Task: estimate the HSEsol result for Cs2NaBiO3 (space group R3m, No. 160).
Answer: calculated Eg 3.66 eV

Task: estimate the HSE06 result for defect chalcopyrite mercury gallium selenide.
Answer: calculated Eg 1.90 eV
Measurements on it find a band gap of 2.08 eV (experimental column of Table 2).